crystal	symmetry	case	theory	result	observed
CdZnNI	R3m	-	GGA-PBE	theoretical density 6.695 g/cm³; mean nearest-neighbour distance 2.472 Å; lattice constant a 3.611 Å; c-axis lattice parameter 21.00 Å; average Cd-site bond length (3 nearest neighbors) 2.547 Å	-
FePd2Pt	Pmmm	+0.8% uniaxial deformation along [010]	GGA-PBEsol	longest Pt–X distance (X = first-shell neighbor) 2.738 Å; average lateral strain -0.307 %	-
GdCuPbSe3	Pnma	-	PBE+U	V/N 25 Å^3/atom	-
cadmium orthosilicate	I4/mmm	-	HSE06@PBE	computed band-gap energy 2.0 eV	-
alpha-wolfram	-	ε_biax = +1.5% in the (110) plane	PET-MAD-S 1.6 (machine-learned potential)	strain energy Es 9.146 meV/atom; average in-plane stress (σxx + σyy)/2 (tensile > 0) 6.080 GPa	-
Cr2SnO6	Aea2	-	PBE+U	magnetic moment 0.4 Bohr magnetons per atom	-
Sc6InN7	Immm	-	GGA-PBE	lattice constant a 3.220 Å; lattice parameter b 4.547 Å; c-axis lattice parameter 22.48 Å; theoretical density 4.870 g/cm³; mean nearest-neighbour distance 2.247 Å	-
M'-yttrium orthotantalate	P2/c	-	SevenNet-0 (machine-learned potential)	V/N 13 Å^3/atom	volume 12.21 Å³/atom (diffraction)